First-principles data

formula & symmetry & case & theory & remark & result & lab value \\
\hline
AlCuNi & I4mm, No. 107 & +2% biaxial strain in the (100) plane, other dimensions held & RPBE & - & N(E) within ~0.2 eV of E$_F$ 0.462 states/eV per atom; average band velocity magnitude at E$_F$ 6.324 10⁵ m/s & - \\
ZrHf$_2$GeO$_8$ & R3m, No. 160 & - & r2SCAN & doubtful & average electron effective mass 1.68 m_e & - \\
Ga$_3$B$_2$N$_5$ & I$\bar{4}$m2, No. 119 & +4.5% shear strain between [001] and [110] & r2SCAN & - & hole conductivity effective mass (directional harmonic mean) 0.517 m_e; strain energy 10.62 meV atom⁻¹; shear stress 8.404 GPa & - \\
ordered Hg$_{0.25}$Zn$_{0.75}$S & P$\bar{4}$m2, No. 115 & +1.2% biaxial strain in the (001) plane & Stillinger-Weber (force field) & without LO-TO splitting & highest optical phonon frequency at Γ 453 cm⁻¹ & - \\
β-Ta & P42/mnm & -3% uniaxial strain along [001], other dimensions held & PBEsol & - & mean nearest-neighbour (NN) spacing 2.676 angstrom; minimum first-shell coordination distance d$_{min}$ of Ta 2.556 angstrom; longest Ta–X distance (X = first-shell neighbor) 3.308 angstrom & - \\
BiSb$_3$Te$_6$ & Cm, No. 8 & -1.2% biaxial strain in the (100) plane & PBE+D3(BJ) & - & volume 32 Å^3/atom & - \\
Bi$_3$La$_2$Ba$_3$ & P$\bar{4}$m2, No. 115 & on the lattice of Ba3Ca2Bi3 & PBE & - & mean nearest-neighbour (NN) spacing 3.545 angstrom; first-shell ⟨d⟩ at the La site 3.495 angstrom & - \\
LaNaSeTe & R3m, No. 160 & - & PBE & - & volume 32 Å^3/atom & - \\
Ca2TiGeN4 & I-4 & -1% biaxial strain in the (001) plane & PBEsol & - & hole conductivity effective mass (directional harmonic mean) 2.200 m_e; strain energy 1.002 meV atom⁻¹; mean biaxial stress (tension positive) -1.123 GPa & - \\
GeSe & - & sheet, +1.5% biaxial strain in its plane & LDA & - & minimum optical phonon frequency ω$_{min}$ at the Γ point (imaginary modes negative) 71.54 cm⁻¹ & - \\
GaAlO3 & Cm & -1.5% biaxial strain in the (100) plane & PBEsol & - & strain energy 4.033 meV atom⁻¹; mean biaxial stress (tension positive) -4.208 GPa & - \\
LuLaO$_3$ & P3m1, No. 156 & - & PBEsol & doubtful & calculated direct band gap 4.422 eV & LuLaO3 (Pnma): optical gap 5.6 eV (at an unstated temperature, on a single crystal) \\
TiO$_2$ & P3$_1$21, No. 152 & - & PBE & without LO-TO splitting & highest optical phonon frequency at Γ 953 cm⁻¹ & TiO2 (rutile, P42/mnm): highest zone-centre phonon 826 cm⁻¹ (B2g, highest Raman-active mode) \\
PbSnSbBi & R3m, No. 160 & on the lattice of PbSnAsBi & revPBE & - & N(E) within ~0.2 eV of E$_F$ 0.535 states/eV per atom; average band velocity magnitude at E$_F$ 5.606 10⁵ m/s & - \\
Ti4VCN4 & R3m & +0.5% uniaxial strain along [0001] & r2SCAN & - & N(E) within ~0.2 eV of E$_F$ 0.460 states/eV per atom & - \\
AlN & Fm-3m & -3% biaxial strain in the (110) plane & MEAM (force field) & - & minimum optical phonon frequency ω$_{min}$ at the Γ point (imaginary modes negative) 452.6 cm⁻¹ & - \\
AuK$_2$F$_4$ & C2/m, No. 12 & started as P2/c & PBE & - & density ρ 4.504 g cm⁻³; mean nearest-neighbour (NN) spacing 2.360 angstrom; lattice parameter a 12.39 angstrom; lattice parameter b 3.639 angstrom; lattice parameter β (conventional cell) 120.5 ° & - \\
AlBN$_2$ & Amm2, No. 38 & - & rVV10 & - & volume 11 Å^3/atom & - \\
cubic SrF$_2$ & Fm$\bar{3}$m, No. 225 & -1% biaxial strain in the (110) plane & PET-OMat-S (machine-learned potential) & without LO-TO splitting & highest optical phonon frequency at Γ 281 cm⁻¹ & unstrained SrF2 (fluorite, Fm-3m): highest zone-centre phonon 383 cm⁻¹ (300 K) \\
Ni$_2$IrSi$_6$ & P$\bar{3}$m1, No. 164 & - & SevenNet-0 (machine-learned potential) & without LO-TO splitting & highest optical phonon frequency at Γ 353 cm⁻¹ & - \\
CdBaF$_4$ & R$\bar{3}$m, No. 166 & - & SevenNet-0 (machine-learned potential) & without LO-TO splitting & highest optical phonon frequency at Γ 323 cm⁻¹ & - \\
ordered Mg$_{0.5}$Zn$_{0.5}$O & R$\bar{3}$m, No. 166 & -1% uniaxial strain along [0001] & PBEsol & - & volume 9 Å^3/atom & - \\
Ga$_2$Fe$_3$Mn$_3$ & Amm2, No. 38 & +3% biaxial strain in the (010) plane & LDA & - & total magnetic moment per atom 1.1 μB per atom & - \\
pretulite (ScPO$_4$) & - & +1% biaxial strain in the (001) plane & PBEsol & - & hole conductivity effective mass (directional harmonic mean) 2.432 m_e; strain energy 1.342 meV atom⁻¹; mean biaxial stress (tension positive) 2.459 GPa & - \\
VHfSe$_4$ & P2/m, No. 10 & - & PBE+D3(BJ) & - & total magnetic moment per atom 0.2 μB per atom & - \\
RuTiSi$_2$ & Pmn2$_1$, No. 31 & - & PBEsol & - & calculated band gap 0.0 eV & - \\
NaK$_2$SbCl$_6$ & Fm$\bar{3}$m, No. 225 & - & r2SCAN & - & calculated band gap 3.4 eV & - \\
LiSbWO6 & Imma & - & r2SCAN & doubtful & hole conductivity effective mass (directional harmonic mean) 2.562 m_e & - \\
NiBrI & R3m, No. 160 & +3% biaxial strain in the (0001) plane & PBE+D3(BJ) & - & ε$_{zz}$ (z normal to the (0001) plane) -1.883 % & - \\
ordered Ba$_{0.5}$Sr$_{0.5}$HfO$_3$ & P4/mmm, No. 123 & +0.8% uniaxial strain along [100] & PBEsol & - & volume 14 Å^3/atom & - \\
15R-ZnS & R3m & - & PBE+D3(BJ) & - & calculated band gap 2.2 eV & ZnS (phase not stated): band gap 3.6 eV (300 K) \\
Ti2TaVSi4 & Pmmm & +0.75% uniaxial strain along [010] & r2SCAN & - & lattice parameter a 3.513 angstrom; lattice parameter b 4.426 angstrom; lattice parameter c 7.428 angstrom; density ρ 6.327 g cm⁻³; mean nearest-neighbour (NN) spacing 2.537 angstrom; minimum first-shell coordination distance d$_{min}$ of Ta 2.599 angstrom & - \\